DFT results

The (11-20) surface of Ga2NAs [P3m1] (7.1 Å film) was studied in DFT-PBEsol, where its computed lowest direct bandgap equals 0.623 eV.
Within DFT (r2SCAN), Ga incorporated on the Pb sublattice (Ga_Pb) in SnPb2Si3Ge6 [P31m, No. 157] (substitution level 1/6) is found to have a unit cell dimension a of 7.109 angstrom, a c-axis lattice parameter of 6.885 angstrom, an average nearest-neighbor distance at the 4-coordinate dopant site of 2.429 angstrom and a relative change in volume per atom of -2.539 %.
Within DFT-PBEsol, Mn8Ru4Si3Ge [P-43m, No. 215] (remark: doubtful: the average over energy may be far from the value at the Fermi level itself, and can even change the other way) is found to have a spin polarisation in the vicinity of the Fermi level of 71.50 %.
A (11-20) slab of sodium yttrium chloride [R-3, No. 148] (film thickness 3.5 Å) was studied in DFT (r2SCAN), where its VBM depth below vacuum equals 7.0 eV.
The (010) surface of LaLuO3 [P21/m] (7.5 Å film) was studied in HSE06@PBE (remark: doubtful: the cells may differ in a second way, such as a distortion that only some of them made, so their differences needn't come from the stated change), where its computed Eg equals 4.5 eV. As measured, LaLuO3 (Pnma) has an optical gap of 5.6 eV (at an unstated temperature, on a single crystal).
A neutral As-on-Ga antisite (site 1 of 4) in Ga4Al2As5N [Pm] (24-atom cell, from the pure elements) was studied in DFT (LDA) (remark: doubtful: it includes the strain energy of another functional's geometry), where its formation energy equals 1.5 eV.
Within DFT-PBEsol, the (110) surface of AlSb [Cmcm] (12.5 Å film) is found to have a ⟨dNN⟩ of 2.750 angstrom, a film thickness measured between the outermost atomic centers of 11.35 angstrom and a shortest interatomic contact of 2.715 angstrom.
A (110) slab of MoCrAl [I4mm, No. 107] (film thickness 4.4 Å) was studied in DFT (r2SCAN) (remark: doubtful), where its E_vac − EF equals 4.8 eV.